Computed values

Li₂MgTiSe₄ (I-4) was studied in DFT-HSE06, where its lowest optical phonon frequency at Γ (imaginary shown as negative) equals 66.90 cm^-1. Ta₁₀MoW (C2/m) (+1.5% isotropic strain within the (001) plane) was studied in DFT-PBEsol, where its D(E) averaged from about 0.4 eV below to about 0.4 eV above E_F equals 1.139 states/eV per atom, its E_strain equals 6.656 meV atom⁻¹ and its mean biaxial stress (tension positive) equals 3.750 GPa. phosphorus (Amm2) (-1% isotropic strain within the (001) plane) was studied in DFT (LDA), where its volume equals 18.7 Å^3/atom. In experiments on unstrained P (Cmce), the volume is 19.03 Å³/atom (293 K, diffraction). Hg₃NI₃ (Pm) was studied in PET-OMAD-S (machine-learned potential), where its Hill-averaged shear modulus G_H equals 7.00 GPa, its aggregate Young's modulus Y (VRH) equals 19.25 GPa, its Poisson's ratio ν_H in the Hill approximation equals 0.375, its polycrystalline longitudinal sound velocity equals 2.110 km/s, its transverse elastic wave velocity in the polycrystal equals 0.944 km/s and its Debye temperature from elastic constants equals 101.9 K.